DFT results

compound; space group; system; method; result; experiment
Al₅Hf₃; Pmmm, #47; -; MACE-MPA-0 (machine-learned potential); lowest optical phonon at the zone centre (negative if imaginary) 98.44 cm⁻¹; -
GaN; P-6m2; -; PBEsol; volume 10.1 Å³/atom; GaN (P63mc): volume 11.52 Å³/atom (diffraction)
chalcopyrite silver gallium sulfide; -; -; PET-OMAD-S (machine-learned potential); volume 21.0 Å³/atom; volume 21.30 Å³/atom (diffraction)
BaCaO₆Ti₂; Cmcm, #63; -; MACE-MPA-0 (machine-learned potential); formation energy -3.22 eV/atom; -
Cr₂In; I4/mmm, #139; -; r2SCAN; "density 8.451 g/cm³; mean distance to the nearest neighbour 2.523 Å; lattice constant a 3.012 Å; lattice constant c 9.476 Å; mean distance from the In site to its 14 nearest neighbours 2.883 Å"; -
Co₅CuS₈; F4̄3m, #216; (111) plane strained biaxially by +0.5%; PET-OMat-S (machine-learned potential); volume 14.8 Å³/atom; -
MgSiO3; Pbcn; -; MACE-MPA-0 (machine-learned potential); volume 11.2 Å³/atom; volume 10.75 Å³/atom (diffraction)
Hf5Zr2C7; I4/mmm; -2% biaxial strain in the (001) plane; PBEsol; "lattice constant a 3.205 Å; lattice constant c 32.62 Å; density 11.49 g/cm³; mean distance to the nearest neighbour 2.266 Å; shortest distance from C to its first shell of neighbours 2.266 Å; longest distance from C to its first shell of neighbours 2.344 Å"; -
Co₃Ir₄Ru; P2, #3; shear strain of +4.5% between the [001] and [010] directions; PBEsol; "mean distance to the nearest neighbour 2.571 Å; shortest distance from Ir to its first shell of neighbours 2.564 Å; longest distance from Ir to its first shell of neighbours 2.710 Å"; -
GaBP2; P-6m2; -; HSE06; calculated smallest direct gap 1.271 eV; -
CaF₆Sr₂; Immm, #71; at 10 GPa; PBEsol; "longest distance from F to its first shell of neighbours 2.899 Å; change in volume -9.761 %"; -
VWSi4; C2/m; -; LDA; density of states within about 0.2 eV of the Fermi level 0.320 states/eV per atom; -